Calculated properties

KPbAs in P63/mmc, no. 194
functional: WC
remark: doubtful: it includes the strain energy of another functional's geometry
ΔEf: -0.21 eV atom⁻¹

manganous sulfide in P63/mmc, no. 194, P = 3 GPa
functional: r²SCAN+rVV10
magnetic moment per atom: 0.00 μ_B/atom

ZnPbPSb in Pmm2, no. 25
functional: PET-MAD-S 1.6 (machine-learned potential)
average volume per atom: 28.3 Å3/atom

β-silicon(IV) bromide, P = 0.5 GPa
functional: r²SCAN+D3(BJ)
longest Br–X distance (X = first-shell neighbor): 2.193 Å
relative volume variation: -5.504 %

B2 rhodium aluminide, P = 6 GPa
functional: rSCAN
remark: without LO-TO splitting
highest optical phonon frequency at Γ: 295 cm^-1

4H-metallic silver, (0001) plane strained biaxially by -1.2%
functional: PBEsol
remark: doubtful
strain energy Es: 3.375 meV per atom

Cu3Sn in P63/mmc
functional: MACE-MPA-0 (machine-learned potential)
average volume per atom: 14.5 Å3/atom
measured: Cu3Sn (Cmcm): volume 14.29 Å³/atom (293 K, diffraction)

Cd2SSe in Cm
functional: PBE
average volume per atom: 27.8 Å3/atom

rock-salt thallium monobromide, -1.2% uniaxial deformation along [001]
functional: PET-OMAD-S (machine-learned potential)
average volume per atom: 34.9 Å3/atom
measured: unstrained TlBr (Pm-3m): volume 31.52 Å³/atom (diffraction)

CaCo2O4 in C2/c, no. 15
functional: PBE
remark: not the ground state
magnetic moment per atom: 0.00 μ_B/atom

Au3Ag2In2Bi3 in C2/m, no. 12
functional: PET-OMat-S (machine-learned potential)
lowest Γ-point phonon frequency excluding acoustic modes (imaginary reported as negative): -25.29 cm^-1

CdCr2Te4 in Fd-3m, no. 227
functional: r²SCAN
remark: doubtful: it includes the strain energy of another functional's geometry
ΔEf: -0.48 eV atom⁻¹

Ge3TiO8 in P2/m, no. 10
functional: HSE06
calculated direct gap Eg,dir: 3.096 eV

Ti2Ru3RhAl2 in P4/mmm, no. 123, (001) plane strained biaxially by +2%
functional: r²SCAN
DOS within ~0.2 eV of EF: 0.344 states/eV per atom
mean in-plane normal stress in the tension-positive convention: 8.456 GPa

Mo4S3Se5 in P3m1, P3m1 order with 25% unlike pairs
functional: HSE06@PBE
calculated E_gap: 0.86 eV

Zn4ZrSb2As2 in P4/mmm, no. 123, (001) plane strained biaxially by -1.5%
functional: r²SCAN
average volume per atom: 22.0 Å3/atom

PtNiGeSi in Pm, no. 6
functional: PET-OMat-S (machine-learned potential)
B0: 152 GPa

ScAlIn2O6 in R3, no. 146, uniaxial strain ∥ [0001]: -4.5%, transverse dimensions constant
functional: PBE
remark: doubtful
hole conductivity effective mass (directional harmonic mean): 3.311 m_0

Zr2SiN4 in I-42d, no. 122
functional: PET-OMAD-S+D3(BJ) (machine-learned potential)
elastic constant C44: 110.9 GPa
Voigt-Reuss-Hill Poisson ratio ν_VRH: 0.311
longitudinal acoustic velocity (polycrystalline average): 7.519 km s⁻¹
transverse elastic wave velocity in the polycrystal: 3.940 km s⁻¹
θD from the mean sound velocity: 569.9 K

boron monoarsenide in P63/mmc, no. 194
functional: PET-OMAD-S (machine-learned potential)
relative energy vs. the sphalerite-type polymorph: 963.1 meV per atom

aluminum orthoniobate in P2/c, no. 13
functional: r²SCAN
average electron effective mass: 1.41 m_0

Ti3VSi2Ge2 in Pmmm, no. 47
functional: PET-OMAD-S (machine-learned potential)
B0: 133 GPa

lead zirconate titanate 50/50 in P4/mmm, no. 123
functional: LAK
calculated direct gap Eg,dir: 2.209 eV

W2CoPtP2 in Pmn21, no. 31, (001) plane strained biaxially by -1%
functional: PBE
a-axis lattice constant: 3.923 Å
b: 5.764 Å
lattice parameter c: 7.104 Å
mass density: 14.14 g cm⁻³
mean NN distance: 2.258 Å
shortest Co–neighbor distance in the first coordination shell: 2.172 Å